Computed values

Within PBEsol on HSE06 bands+SOC, ScInN2 (R-3m) (remark: doubtful) is found to have a hole mobility at 300 K (in the basal plane) of 209.3 cm²/(V s), a hole mobility at 300 K (along c) of 73.08 cm²/(V s), a hole mobility at 300 K (in the strained plane, on average) of 209.3 cm²/(V s) and a hole mobility at 300 K (normal to the strained plane) of 73.08 cm²/(V s).
Within DFT (r2SCAN), CuGe2P3 (#44) is found to have a volume of 19.1 Å³/atom.
Within DFT (r2SCAN), YRhP (P-62m) is found to have an energy of formation of -1.35 eV/atom.
Within DFT (PBEsol), InSb-IV (#63) (+2.4% uniaxial deformation along [001]) (remark: doubtful) is found to have an energy relative to the unstrained cell of 3.124 meV/atom.
Sr2PtCuAs2 (#187) was studied in DFT (PBEsol), where its resistivity times mean free path, ρλ (in the basal plane) equals 18.34 10⁻¹⁶ Ω m², its resistivity times mean free path, ρλ (along c) equals 188.6 10⁻¹⁶ Ω m², its Poisson's ratio (Hill average) equals 0.280, its longitudinal speed of sound in a polycrystal equals 4.140 km/s, its transverse speed of sound in a polycrystal equals 2.290 km/s and its elastic Debye temperature equals 269.0 K.
Ta6CN2 (#162) was studied in DFT (PBEsol), where its bulk modulus equals 297 GPa.
Mg2SeTe (#156) (P = 6 GPa) was studied in DFT (r2SCAN), where its volume equals 26.6 Å³/atom.
When unstrained SrCuSeF (P4/nmm) is measured, the volume is 18.25 Å³/atom (diffraction). Within HISS, SrCuSeF (#129) (+2% uniaxial deformation along [110]) is found to have a volume of 18.4 Å³/atom.